Simulation summary

At the PBEsol level, ordered Mg₀.₈Zn₀.₂Te in #166 shows an enthalpy of formation of -0.67 eV/atom.
At the PBEsol level, V₈N in #136 shows an average volume per atom of 12.1 Å³ per atom.
According to CAM-B3LYP, Mg₄CsSbP₂ in #123 has a computed band-gap energy of 4.28 eV.
At the r2SCAN level, GdWO4 in Cmmm shows an average volume per atom of 13.4 Å³ per atom.
According to MACE-MPA-0 (machine-learned potential), Zn₄NiZr₅ in #123 (+1.6% biaxial strain in the (001) plane) has an average volume per atom of 18.3 Å³ per atom.
At the LDA level, TaO2 in I41/a shows a computed lowest direct bandgap of 0.440 eV. In the lab, TaO2 (P42/mnm) shows a band gap of 0.3 eV (film, spectroscopic ellipsometry).
According to MACE-MPA-0 (machine-learned potential), Zn₄MgSSe₄ in #160 has a lowest Γ-point phonon frequency excluding acoustic modes (imaginary reported as negative) of 34.58 1/cm.
At the rSCAN level, ZrSiS in #129 (-1% biaxial strain in the (110) plane) shows a computed band-gap energy of 0.00 eV. In the lab, unstrained ZrSiS (tetragonal layered, P4/nmm) shows a band gap of 0 eV (metallic, no gap).
At the MACE-MPA-0 (machine-learned potential) level, L12 PtNi3 in Pm-3m shows an average volume per atom of 12.2 Å³ per atom.
According to SevenNet-0 (machine-learned potential), Co₂RhMgC in #123 has an enthalpy of formation of -0.20 eV/atom.
At the r2SCAN level, CuTa₄ in #87 shows an average volume per atom of 17.0 Å³ per atom.
According to PBEsol, moganite (SiO₂) in #15 (+3% uniaxial strain along [100]) (remark: doubtful) has a hole effective mass (harmonic mean over directions) of 4.834 mₑ.
At the HSE06 level, Co₃Ru₇W₂ in #6 (remark: doubtful: it includes the strain energy of another functional's geometry) shows an enthalpy of formation of 0.11 eV/atom.
According to HSE06, Cd3S2Te in P63mc has a computed band-gap energy of 0.84 eV.
According to r2SCAN+rVV10, GaTa₂Cl₆ in #12 (-1.5% biaxial strain in the (001) plane) has a longest Cl bond length in the first coordination shell of 2.540 Å and an out-of-plane strain ε⊥ for the (001) orientation of 0.542 %.
At the PBEsol level, Al₂B₃P₄As in #160 shows a computed band-gap energy of 0.21 eV.